crystal	symmetry	system	theory	remark	result	experiment
triclinic GeO₈Pb₅	P-1, triclinic	in the SnPb₅O₈ lattice	hybrid DFT (HSE06)	-	calculated smallest direct gap 3.383 eV; median energy of the optical transitions 6.468 eV	-
Ti4S2Se5Te	P3m1	on the lattice of Hf4S2Se5Te	DFT (LDA)	doubtful: the average over energy may be far from the value at the Fermi level itself, and can even change the other way	density of states within about 0.4 eV of the Fermi level 0.576 states/eV per atom	-
rhombohedral As₇BGa₆	R3m, rhombohedral	-	PBEsol+D3(BJ)	doubtful: it includes the strain energy of another functional's geometry	energy of formation -0.16 eV/atom	-
monoclinic Br₄IIn₅	C2/m, monoclinic	-	PET-MAD-S 1.6 (machine-learned potential)	-	lowest optical phonon at the zone centre (negative if imaginary) 22.32 cm⁻¹	-
rhombohedral Al₄Ir₂Mn	R-3m, rhombohedral	-	DFT-PBEsol	-	density 8.835 g/cm³; mean distance to the nearest neighbour 2.509 Å; lattice constant a 4.212 Å; lattice constant c 20.08 Å; mean distance from the Ir site to its 11 nearest neighbours 2.655 Å	-
B11 TiAu	P4/nmm	-2% biaxial strain in the (001) plane	DFT-PBEsol	-	volume 16.2 Å³/atom	unstrained TiAu (Pm-3m): volume = 17.23 Å³/atom (diffraction)
orthorhombic GeSe	-	+3% (001) biaxial strain	hybrid DFT (HSE06)	-	calculated smallest direct gap 1.476 eV	unstrained GeSe (orthorhombic layered, Pnma): smallest direct gap = 1.21 eV (300 K, photoreflectance)
monoclinic Br	C2/m, monoclinic	-	HSE06+D3(BJ)	-	calculated band gap 1.68 eV	-
Cu2CdSnTe4	I-42m	+1.5% uniaxial strain along [100]	DFT (r2SCAN)	-	lattice constant c 12.31 Å; density 5.936 g/cm³; mean distance to the nearest neighbour 2.648 Å; shortest distance from Te to its first shell of neighbours 2.588 Å; longest distance from Te to its first shell of neighbours 2.846 Å; mean transverse strain -0.563 %	unstrained Cu2CdSnTe4 (I-42m): a = 6.198, c = 12.256 Å (powder); unstrained Cu2CdSnTe4 (stannite, I-42m): density = 6.127 g/cm³ (300 K, X-ray)
cubic CrIr₃	Pm-3m, cubic	-	BEEF-vdW	-	volume 14.0 Å³/atom	-
monoclinic BePSbSn	Cc, monoclinic	-	DFT-PBEsol	-	lowest optical phonon at the zone centre (negative if imaginary) 67.66 cm⁻¹	-
μ-Co₇Mo₆	-	ε_[0001] = +0.8%, uniaxial	DFT-PBEsol	-	net moment 0.14 μB/atom	-